r2SCAN meta-GGA predicts that Cu3AsTe2Se2 in #5 has a N(E) within ~0.2 eV of E_F of 0.305 states/eV per atom.

MACE-MPA-0 (machine-learned potential) predicts that AlB2-type ZrB2 (applied [11-20]–[1-100] shear of +6.75%) (remark: without LO-TO splitting) has a highest optical phonon frequency at Γ of 804 cm⁻¹.

r2SCAN meta-GGA predicts that PdIrBa2O6 in #225 (lattice parameters set to Ba2IrNiO6 values) has a N(E) within ~0.2 eV of E_F of 0.379 states/eV per atom.

HISS gives CsBaBr3 in Pnma a theoretical minimum direct band gap of 6.051 eV, a hole effective mass (harmonic mean over directions) of 1.640 m_e, a VRH shear modulus G of 6.17 GPa, a Young's modulus (Voigt–Reuss–Hill average) of 16.18 GPa, a Poisson's ratio (Hill) of 0.310 and a polycrystalline longitudinal elastic wave velocity v_l of 2.355 km s⁻¹.

r2SCAN meta-GGA predicts that InGa2SbN4 in R3m has a N(E) within ~0.2 eV of E_F of 0.368 states/eV per atom.

r²SCAN+rVV10 predicts that CuCrTe4 in #10 (+3% isotropic strain within the (100) plane) has a volume per atom of 27 Å3/atom.

PET-OMAD-S (machine-learned potential) predicts that CuGa3P2Se2 in P-4m2 has a volume per atom of 21 Å3/atom.

In experiments on BiBaO3 (R-3), the volume is 16.58 Å³/atom (diffraction). HSE06 hybrid DFT predicts that rhombohedral BiBaO3 has a volume per atom of 16 Å3/atom.